Simulation summary

HSE06 hybrid DFT gives the V-Ru compound V₅Ru₃ (P4/mmm) a calculated band gap of 0.0 eV.

r²SCAN+rVV10 predicts that the Co-Al-Ni compound Co₂Al₃Ni₃ (Pm) has a magnetization M of 0.4 Bohr magnetons per atom.

PET-OMat-S (machine-learned potential) predicts that the yttrium cobalt oxide Y₃CoO (P4/mbm) has a minimum optical phonon frequency ω_min at the Γ point (imaginary modes negative) of 87.04 1/cm.

PET-OMat-S (machine-learned potential) gives the Pt-Ag compound PtAg (R3̄m) (+1% (0001) biaxial strain) a volume of 17 Å³/atom.

WC gives potassium hexaiodotellurate (I4/m) a calculated band gap of 1.7 eV. Experiment gives K2TeI6 (P21/c) an optical gap of 1.38 eV (optical).

PET-OMAD-S (machine-learned potential) gives the Ta-Sn compound TaSn₂ (Fddd) a volume of 22 Å³/atom. As measured, it has a volume of 22.04 Å³/atom (diffraction).

r²SCAN+D3(BJ)-ATM predicts that hexachlorobenzene (P2₁/c) (remark: doubtful) has a directional harmonic mean hole mass ⟨1/m_h*⟩⁻¹ of 3.082 m_0.

DFT (PBEsol) predicts that Cs2Rb2TeSe (P21/m) (remark: doubtful: it relaxed to a cell whose proportions differ from the given one's by over 8%) has a formation energy per atom of -1.0 eV per atom.

AM05 gives Pb3Zn2S2Te3 (Imm2) a calculated band gap of 0.2 eV.

WC gives the Mo-Co compound MoCo₃ (P6̄m2) a DOS near E_F (about ±0.2 eV) of 1.138 states/eV per atom, a ⟨v_F⟩ of 2.895 10⁵ m/s, a near-E_F spin polarization of -21.83 % and a maximum site-projected spin moment of 1.641 μB.

HSE12 predicts that molybdenum mononitride (P6₃/mmc) (+1.5% shear, axes [0001] and [112̄0]) has a calculated band gap of 0.0 eV. Measurements on unstrained MoN (hexagonal, ordered, P63mc) find a band gap of 0 eV (a metal, no gap).

r²SCAN-L gives WMn2Ni (P4/mmm) a formation energy per atom of 0.0 eV per atom.

LDA+SOC predicts that the Ti-Mo compound Ti₃Mo₅ (P4/mmm) has a volume of 15 Å³/atom.

HSE06 hybrid DFT gives Sr₄As₂ClBr (Cmmm) (P2/m-ordered, unlike-pair fraction 62%) an energy measured from that of the P2/m ordering with an unlike-pair fraction of 46% of 67.38 meV atom⁻¹.

AM05 predicts that CrIr3 (Pm-3m) (+2.25% shear strain between [110] and [001]) has a DOS near E_F (about ±0.2 eV) of 0.713 states/eV per atom, a ⟨v_F⟩ of 5.728 10⁵ m/s, a near-E_F spin polarization of 38.63 %, a maximum site-projected spin moment of 1.555 μB, a strain energy per atom of 6.372 meV atom⁻¹ and a shear stress of 6.788 GPa.

r2SCAN meta-GGA gives Lu₂SiSe (R3̄m) a volume of 23 Å³/atom.